Calculated properties

Calculations on cinnabar (HgS) (P3₂21) (ε_biax = -0.75% in the (101̄0) plane) with PBE+D3(BJ) yield a min. optical phonon freq. at Γ (imag. as negative) of 34.63 cm⁻¹.

With rigid-ion Morse (force field), we obtain for SiZrO₄ (Cmmm) (remark: doubtful: it relaxed to a cell whose proportions differ from the given one's by over 8%; without LO-TO splitting) a top zone-centre optical mode of 978 cm⁻¹. In experiments on SiZrO4 (zircon, tetragonal, I41/amd), the highest zone-centre phonon is 1008 cm⁻¹ (Raman spectroscopy).

With DFT-PBEsol, we obtain for a 2D sheet of CuI a formation energy from the elements of -0.3 eV per atom.

Calculations on fcc Au with EAM (force field) yield a volume per atom of 18 Å^3/atom. Experimentally, it has a volume of 16.96 Å³/atom (diffraction).